DFT results

bcc Al by DFT (PBE) → cell volume per atom 17 Å³/atom [measured: Al (Fm-3m): volume = 16.41 Å³/atom (diffraction)]
NaCaCoF6 (space group C2/c, No. 15) by PBE+U → cell volume per atom 14 Å³/atom
GeSb2S4 (space group R3m, No. 160), uniaxially strained by -1% along [0001] by rVV10 → cell volume per atom 24 Å³/atom
Pt2CuAl (space group P4/mmm, No. 123) by EAM (force field) (remark: doubtful: it relaxed to a cell whose proportions differ from the given one's by over 8%) → cell volume per atom 14 Å³/atom
Sr2TiNbO6 (space group P4/mmm, No. 123), -0.8% equibiaxial strain in (110) by DFT (PBEsol) → cell volume per atom 12 Å³/atom
NbMo3N4 (space group P2/m, No. 10) by DFT (LDA) → cell volume per atom 10 Å³/atom
Sr2PbHfO6 (space group P4/mmm, No. 123), at 8 GPa by MACE-MPA-0 (machine-learned potential) → cell volume per atom 14 Å³/atom
MgZn4CdO6 (space group P3m1, No. 156), +0.8% equibiaxial strain in (0001) by PET-OMAD-S+D3(BJ) (machine-learned potential) → cell volume per atom 12 Å³/atom
ordered NaTa0.5Nb0.5O3 (space group Pmm2, No. 25) by DFT (PBE) → cell volume per atom 13 Å³/atom
InPbSe2 (space group P4/mmm, No. 123) by AM05 → cell volume per atom 27 Å³/atom
Cu2In3Sn (space group Amm2), at 1.5 GPa by PET-OMat-S (machine-learned potential) → cell volume per atom 21 Å³/atom
wurtzite AlP (space group P63mc, No. 186) by PET-OMAD-S+D3(BJ) (machine-learned potential) → cell volume per atom 20 Å³/atom